{"compound": "InGaAl2N4", "space_group": "R3m", "method": "PET-MAD-S 1.6 (machine-learned potential)", "mean atomic volume [Å^3/atom]": 11.9}
{"compound": "FeB-type hafnium monosilicide", "experiment": "volume 16.97 Å³/atom (diffraction)", "method": "r²SCAN", "mean atomic volume [Å^3/atom]": 16.9}
{"compound": "rubidium lithium iridium iodide Rb2LiIrI6", "space_group": "#164", "system": "at 1 gigapascals", "method": "OFR2", "mean atomic volume [Å^3/atom]": 34.3}
{"compound": "Bi4S3O4", "space_group": "#38", "method": "GGA-PBEsol", "mean atomic volume [Å^3/atom]": 18.3}
{"compound": "TiNH", "space_group": "#216", "method": "SCAN+rVV10", "mean atomic volume [Å^3/atom]": 8.3}
{"compound": "intermetallic Zn4Pt2InAl", "space_group": "#187", "method": "PET-OMAD-S (machine-learned potential)", "mean atomic volume [Å^3/atom]": 16.3}
{"compound": "titanium platinum germanide TiPtGe", "space_group": "#186", "method": "r²SCAN", "mean atomic volume [Å^3/atom]": 16.3}
{"compound": "ZnGa2SiP4", "space_group": "#121", "method": "HISS", "mean atomic volume [Å^3/atom]": 19.4}